Simulation summary

crystal	space group	case	functional	calculated smallest direct gap [eV]	experiment
Tl2AgAsI6	Fm-3m, no. 225	pressurized to 2 GPa	HSE06@PBE	1.846	-
gamma-gallium monoselenide	R3m, no. 160	-2% equibiaxial strain in (0001)	optB88-vdW	0.968	unstrained GaSe (R3m): band gap = 2.1 eV (Photoluminescence)
Cs2FCl	R-3m	-1.2% biaxial strain in the (0001) plane	HSE06@PBE	6.314	-
HfZr3O8	Pmm2, no. 25	+1% equibiaxial strain in (010)	AM05	4.057	-
Hf2ZrTiS8	-	ultrathin sheet	DFT-PBE	0.599	-
Al3P2As	P3m1, no. 156	-	DFT-HSE06	3.143	-
Hf2GeO6	P-3m1	-	DFT-r2SCAN	2.823	-
GaAl2N3	Immm, no. 71	-	HSE06@PBE	4.165	GaAl2N3 (alloy, P63mc): band gap = 4.87 eV (film, optical transmittance and reflectance)